First-principles data

Compound; Space group; Method; Remark; ΔE_f [eV/atom]; measured
perovskite KMgF3; Pm-3m; RPBE; -; -3.15; -
NaNO2; Imm2, No. 44; rev-vdW-DF2; -; -0.97; formation enthalpy = -359.4 kJ/mol (298 K)
CePt; Cmcm, No. 63; PET-OMat (a learned potential that was trained on PBE), at its own relaxed structure and not DFT's; -; -1.08; formation enthalpy = -207.6 kJ/mol (298 K, high temperature calorimetry)
PtAs2; Pa-3; r2SCAN+rVV10, corrected for spin-orbit coupling; -; -0.59; formation enthalpy = -176 kJ/mol (give or take 0.051, at 298 K, from decomposition pressures by torsion effusion)
Heusler Co2MnSi; -; PET-OMATPES (a learned potential that was trained on r2SCAN), at its own relaxed structure and not DFT's; -; -0.54; formation enthalpy = -169 kJ/mol (at 298 K, by direct synthesis calorimetry)
AuCl3; P21/c; GGA-PBE; it relaxed far from the starting structure; -0.32; formation enthalpy = -118 kJ/mol (298 K)
half-Heusler MnPtSn; F-43m, No. 216; HSEsol; -; -0.64; -
scheelite-type BaWO4; -; PBE+D3; -; -2.70; formation enthalpy = -402 kcal/mol (298 K)
BiMnO3; C2/c; GGA-PBE; -; -1.40; -
Heusler Ni2HfAl; Fm-3m; PET-OMATPES (a learned potential that was trained on r2SCAN), at its own relaxed structure and not DFT's; -; -0.64; formation enthalpy = -232.8 kJ/mol, or -0.6032 eV/atom (high-temperature direct synthesis calorimetry)
YbB6; Pm-3m; r2SCAN0; -; -0.50; -
Sr(NO3)2; Pa-3, No. 205; B3LYP; -; -1.06; formation enthalpy = -978.6 kJ/mol (298.15 K, National Bureau of Standards Technical Note 270 selected value)
C15 NbCo2; Fd-3m, No. 227; GGA-PBE; -; -0.16; formation enthalpy = -13.7 kcal/mol (298 K)
calcite-type FeBO3; -; GGA-PBEsol; -; -1.82; -
cubic KNbO3; -; SCAN; -; -2.80; KNbO3 (orthorhombic perovskite, Amm2): formation enthalpy = -1336 kJ/mol (powder, 298 K, oxide melt solution calorimetry with thermochemical cycle)
chalcopyrite AgGaSe2; I-42d, No. 122; LAK; -; -0.60; formation enthalpy = -239.4 kJ/mol (298 K, EMF)